Crystal; Space group; Case; Functional; Incompressibility [GPa]; observed
Pt; Fm-3m; -; r2SCAN; 273; bulk modulus 278.3 GPa (300 K)
InAlP2; P-4m2; -1.6% uniaxial strain along [110]; PBEsol; 78; -
trigonal RuIrAgCu; P3m1; -; PBEsol; 220; -
cubic BaF2; -; -; PBEsol; 62; bulk modulus 56.82 GPa (298 K, isothermal)
Ba2ZnN2; I4/mmm; -; PBEsol; 60; -
cubic ordered Rb0.75K0.25Br; Pm-3m; -; PET-OMAD-S (machine-learned potential); 14; -
rhombohedral Ga2S3; R-3c; -; PBEsol; 94; Ga2S3 (Cc): bulk modulus 47 GPa (powder, high-pressure X-ray diffraction)
tetragonal KInSe2; I4/mcm; -; PET-OMAD-S (machine-learned potential); 22; -
tetragonal SrHCl; P4/nmm; -; PBEsol; 44; -
hexagonal CaCu5; P6/mmm; -; PBEsol; 105; -
tetragonal GaBP2; P-4m2; -; SevenNet-l3i5 (machine-learned potential); 136; -
trigonal AlBN2; P3m1; -; PBEsol; 253; -
tetragonal ordered Sc0.5Al0.5N; P-4m2; -; PBEsol; 169; -
zinc-blende GaAs; F-43m; -; PBEsol; 70; bulk modulus 75 GPa (cubic)
half-Heusler LiInGe; F-43m; -; PBEsol; 48; -
cubic NbTiMo2; Fm-3m; -; PBEsol; 209; -